| Crystal | Symmetry | Case | Method | Remark | Result | measured |
|---|---|---|---|---|---|---|
| InGa4Sb5 | R3m | - | DFT (PBEsol) | - | V/N 29.8 A^3/atom | - |
| NbSSe | - | sheet, on the lattice of MoSSe | DFT (PBEsol) | - | near-Fermi-level density of states (DOS, window half-width ≈ 0.2 eV) 0.942 states/eV per atom | - |
| AlInPAs | P3m1 | uniaxially strained by +4.5% along [112̄0] | DFT (PBE) | - | avg. transverse strain εT -1.169 % | - |
| Pb₃Sr | Pm3̄m | - | DFT (PBEsol) | - | V/N 30.2 A^3/atom | Pb3Sr (P4/mmm): volume 30.84 Å³/atom (diffraction) |
| NbTa₂N₃ | P3̄m1 | - | PET-OMat-S (machine-learned potential) | - | shear modulus (VRH average) 180.9 GPa; Young's modulus E in the Hill approximation 456.0 GPa; energy per atom referenced to the P63/mmc atomic arrangement -0.225 meV/atom | - |
| Cu2SnS3 | Cc | -3.6% uniaxial strain along [010], other dimensions held | DFT (PBEsol) | - | calculated band gap Eg 0.00 eV | - |
| wurtzite CdTe | P6₃mc | - | revPBE+D3(BJ) | - | calculated band gap Eg 0.93 eV | CdTe (wurtzite, P63mc): band gap 1.53 eV (nanostructure, micro-photoluminescence) |
| AlInAu₃La | P2/m | - | DFT (PBE) | - | near-Fermi-level density of states (DOS, window half-width ≈ 0.2 eV) 0.458 states/eV per atom | - |
| zinc-blende SiGe | F-43m | +1.2% biaxial strain in the (110) plane | DFT (PBEsol) | - | wavenumber of the lowest-lying optical phonon at the Brillouin zone centre (negative if imaginary) 395.9 1/cm | - |
| Ga₆AsN₅ | P31m | biaxially strained by -1.2% in the (0001) plane | HSE06@PBE | - | calculated min. direct gap 2.111 eV | - |
| GaScLa₂O₆ | Fm3̄m | - | DFT (PBEsol) | - | a 7.886 Å; crystal density 6.615 g/cm^3; avg. NN distance rNN 2.109 Å; shortest bond length from La to its first coordination sphere 2.789 Å; maximum first-shell La–neighbour separation r_max 2.789 Å | - |
| W₂ZnCdO₈ | P2 | biaxially strained by +1.5% in the (100) plane | DFT (PBEsol) | - | V/N 12.0 A^3/atom | - |
| Hf4PtMg | C2/m | - | r2SCAN meta-GGA | - | crystal density 12.81 g/cm^3; avg. NN distance rNN 2.914 Å; a 11.63 Å; lattice constant b 3.311 Å; c lattice constant 6.515 Å; β (conventional cell) 105.4 ° | - |
| 1T-PdTe₂ | - | - | MACE-MPA-0 (machine-learned potential) | - | wavenumber of the lowest-lying optical phonon at the Brillouin zone centre (negative if imaginary) 63.95 1/cm | - |
| PbSiBi₂ | R3m | - | r²SCAN+rVV10 | - | E_f 0.36 eV atom⁻¹ | - |
| Mo₆W | Fmmm | biaxially strained by +1.5% in the (001) plane | DFT (PBEsol) | - | maximum first-shell Mo–neighbour separation r_max 2.755 Å; relative change in the (001) interplanar spacing -1.323 % | - |
| Mg4SnGeSi2N8 | P1 | +2.25% uniaxial strain along [100] | DFT (PBE) | - | maximum first-shell Sn–neighbour separation r_max 2.089 Å; avg. transverse strain εT -0.474 % | - |
| BaZr3O6 | R32 | - | RPBE | - | calculated band gap Eg 0.00 eV | - |
| A-type Y₂O₃ | P3̄m1 | under biaxial strain of +1% in the (0001) plane, other dimensions fixed | revPBE | - | me* 0.81 m₀ | - |
| AlBaGe | P6̄m2 | - | rSCAN | doubtful: it includes the strain energy of another functional's geometry | E_f -0.56 eV atom⁻¹ | - |
| AlInO₃ | Cc | uniaxially strained by -1.5% along [010] | DFT (PBE) | - | V/N 15.4 A^3/atom | - |
| Cu2Co2AsSb | P4mm | -0.75% uniaxial strain along [110] | DFT (PBE) | - | near-Fermi-level density of states (DOS, window half-width ≈ 0.2 eV) 0.768 states/eV per atom; spin polarisation near the Fermi level 16.09 %; max. atomic spin moment ms 0.204 Bohr magnetons; strain energy per atom 0.404 meV/atom; uniaxial tensile stress (negative in compression) -0.945 GPa | - |
| VSiC2 | P3m1 | - | PET-MAD-S 1.6 (machine-learned potential) | - | E_f -0.14 eV atom⁻¹ | - |
| NbNiGe2Si2 | C2 | at 5 GPa | r2SCAN meta-GGA | - | V/N 14.3 A^3/atom | - |